compound & symmetry & case & method & remark & result & measured \\
\hline
Pt & Fm-3m & at 6 GPa & revPBE & - & density of electronic states g(E) within roughly 0.2 eV on either side of the Fermi level 1.762 states/eV per atom; mean magnitude of the group velocity on the Fermi surface 4.365 10⁵ m/s & - \\
Ga$_3$AlN$_4$ & P3m1 & - & GFN1-xTB (tight binding) & - & mean atomic volume 13 Å^3/atom & - \\
zincblende PbTe & - & - & DFT-LDA & - & calculated bandgap 0.3 eV & PbTe (rock salt, Fm-3m): band gap 0.19 eV (4 K, earlier experiment) \\
Ti$_4$C$_3$Si MAX phase & - & - & GGA-PBEsol & - & mean atomic volume 11 Å^3/atom & - \\
Zn$_6$GaSb & P$\bar{6}$m2 & - & rev-vdW-DF2 & - & density of electronic states g(E) within roughly 0.2 eV on either side of the Fermi level 0.372 states/eV per atom & - \\
MgAlGaO4 & Imma & - & GGA-PBEsol & - & theoretical density 4.396 g/cc; nearest-neighbor distance averaged over all atoms 1.941 Å; a-axis length 5.780 Å; cell length b 5.858 Å; lattice parameter c 8.256 Å; average Al-site bond length (6 nearest neighbors) 1.933 Å & - \\
Nb2AsP & Imm2 & +1.6% biaxial strain in the (001) plane, other dimensions held & GGA-PBEsol & doubtful & density of electronic states g(E) within roughly 0.2 eV on either side of the Fermi level 0.178 states/eV per atom; mean magnitude of the group velocity on the Fermi surface 3.112 10⁵ m/s & - \\
GaAlNAs & P3m1 & - & revPBE & - & density of electronic states g(E) within roughly 0.2 eV on either side of the Fermi level 0.079 states/eV per atom & - \\
VSnS4 & C2/m & +0.8% uniaxial strain along [001] & PBE+D3(BJ) & - & a-axis length 12.45 Å; cell length b 3.443 Å; lattice parameter c 6.314 Å; theoretical density 4.219 g/cc; nearest-neighbor distance averaged over all atoms 2.409 Å; minimum first-shell distance around V 2.366 Å & - \\
AuCrTe$_2$ & P$\bar{3}$m1 & - & RPBE & not the ground state & density of electronic states g(E) within roughly 0.2 eV on either side of the Fermi level 0.355 states/eV per atom; mean magnitude of the group velocity on the Fermi surface 5.225 10⁵ m/s; spin polarisation near the Fermi level 31.89 %; largest atomic spin magnetic moment 3.270 μ_B & - \\
Bi$_2$FeAlO$_6$ & R$\bar{3}$ & +2% (0001) biaxial strain & GGA-PBE & - & largest atomic spin magnetic moment 3.976 μ_B; strain energy per atom 8.683 meV/atom; avg. in-plane stress (+ = tension) 5.928 GPa & - \\
InBN2 & R-3m & - & GGA-PBEsol & - & min. optical phonon freq. at Γ (imag. as negative) -488.0 cm^-1 & - \\
ZnPb4Se5 & I-4m2 & - & GGA-PBEsol & - & mean atomic volume 35 Å^3/atom & - \\
Nb$_2$VN$_3$ & Immm & at 1.5 GPa & WC & - & net magnetization 0.1 μ_B/atom & - \\
rocksalt SrTe & - & +1.2% uniaxial deformation along [001] & HSE & - & calculated min. direct gap 3.012 eV & unstrained SrTe (Fm-3m): smallest direct gap 3.6 eV (optical spectroscopy) \\
WMoS$_2$Se$_2$ & P$\bar{6}$m2 & -2% uniaxial deformation along [1$\bar{1}$00] & DFT-LDA & - & strain energy per atom 5.013 meV/atom; axial stress under uniaxial loading (tensile positive) -4.463 GPa & - \\
Li$_3$As & P6$_3$/mmc & - & WC & - & C33 92.03 GPa; C44 23.99 GPa & - \\
Ta$_2$O$_5$ & Pmmn & - & r²SCAN & - & mean atomic volume 14 Å^3/atom & Ta2O5 (Pmmm): volume 12.73 Å³/atom (diffraction) \\
CrCS & Pmn2$_1$ & - & GGA-PBEsol & - & mean atomic volume 11 Å^3/atom & - \\
WMoO$_6$ & Amm2 & -2% (001) biaxial strain & GGA-PBEsol & - & strain energy per atom 9.967 meV/atom; avg. in-plane stress (+ = tension) -5.700 GPa & - \\
SnSb$_2$O$_6$ & R3 & +1% uniaxial deformation along [11$\bar{2}$0] & DFT-LDA & - & conduction-band effective mass 1.34 m0 & - \\
Bi$_5$SbAs$_6$ & Cm & - & GGA-PBEsol & - & density of electronic states g(E) within roughly 0.4 eV on either side of the Fermi level 0.187 states/eV per atom & - \\
AgAuCuBi & P3m1 & - & GGA-PBEsol & - & formation enthalpy 0.3 eV atom⁻¹ & - \\
ZrMo$_3$Se$_3$Te$_5$ & Pm & - & PBE+D3(BJ) & - & mean atomic volume 23 Å^3/atom & - \\